Measurements on CrSi2 (P6222) at ambient pressure find a thermal conductivity of 6 W/(m K) (ceramic, 298 K, pressed and sintered), a thermal conductivity of 10.5 W/(m K) (single crystal, in the basal plane, 300 K, less the electrons' part) and a thermal conductivity of 14.5 W/(m K) (single crystal, along c, 300 K, less the electrons' part). When C40 CrSi2 (space group P6222, hexagonal) (pressurized to 10 GPa) is calculated with PBEsol, the minimum optical phonon frequency ω_min at the Γ point (imaginary modes negative) is 210.4 cm⁻¹, the average κL at 300 K is 32.82 W/mK, the κph(300 K) perpendicular to the c axis is 30.23 W/mK, the κL along the c axis at 300 K is 38.00 W/mK and the mean κ_lat of the monoisotopic crystal at T = 300 K is 34.95 W/mK.

We ran r2SCAN on AgGa2LiS4 (space group I-42m, tetragonal) and found that its cell volume per atom is 20.6 Å³/atom.

We ran PBEsol on ordered Mg0.5Zn0.5Ga2O4 (space group R3m, rhombohedral) and found that its bulk elastic modulus is 183 GPa.

We ran PET-MAD-S 1.6 (machine-learned potential) on InPbSb (space group P63mc, hexagonal) and found that its cell volume per atom is 31.8 Å³/atom.